DFT results

Calculations on Sc₃BPb (Pm3̄m) with BLYP yield a minimum optical phonon frequency ω_min at the Γ point (imaginary modes negative) of 101.1 cm⁻¹.
Calculations on wurtzite SiGe (P63mc) (-3% uniaxial strain along [11-20]) with PW91 yield a minimum optical phonon frequency ω_min at the Γ point (imaginary modes negative) of 68.26 cm⁻¹.
Calculations on vacancy-ordered double perovskite PtCs₂Cl₆ (Fm3̄m) (+0.5% [111] uniaxial strain) with PBEsol yield a minimum optical phonon frequency ω_min at the Γ point (imaginary modes negative) of 48.49 cm⁻¹, an orientationally averaged electronic relative permittivity ε_r,∞ of 3.235 and a long-wavelength index of refraction (isotropic average) of 1.799. Experiment gives PtCs2Cl6 (Fm-3m) a refractive index of 1.757 (on a powder).
With PBE+D3(BJ), we obtain for ReSSe (P-6m2) a minimum optical phonon frequency ω_min at the Γ point (imaginary modes negative) of 29.51 cm⁻¹.
With PBE, we obtain for AlGa₂N₃ (Imm2) a minimum optical phonon frequency ω_min at the Γ point (imaginary modes negative) of 173.4 cm⁻¹.
With PET-OMat-S (machine-learned potential), we obtain for PtNi3Ge2Si2 (Pm) a minimum optical phonon frequency ω_min at the Γ point (imaginary modes negative) of 92.85 cm⁻¹.
Calculations on InS (I4/mcm) with r²SCAN+SOC yield a minimum optical phonon frequency ω_min at the Γ point (imaginary modes negative) of -52.59 cm⁻¹.
Calculations on Al₂Ru (I4/mmm) with PBE yield a minimum optical phonon frequency ω_min at the Γ point (imaginary modes negative) of 248.5 cm⁻¹.
Calculations on ZrNbN₂ (P4/mmm) (fixed HfZrN₂ cell) with PET-OMAD-S (machine-learned potential) yield a minimum optical phonon frequency ω_min at the Γ point (imaginary modes negative) of -47.23 cm⁻¹.
With PET-MAD-S 1.6 (machine-learned potential), we obtain for Al3As2Bi (P3m1) a minimum optical phonon frequency ω_min at the Γ point (imaginary modes negative) of 48.34 cm⁻¹.
With GFN1-xTB (tight binding), we obtain for ordered Si₀.₅Ge₀.₂₅Sn₀.₂₅ (P3m1) (+2% equibiaxial strain in (0001)) a minimum optical phonon frequency ω_min at the Γ point (imaginary modes negative) of 41.06 cm⁻¹.
Calculations on Ir₂MgSi (Fm3̄m) with PET-OMat-S (machine-learned potential) yield a minimum optical phonon frequency ω_min at the Γ point (imaginary modes negative) of 156.6 cm⁻¹.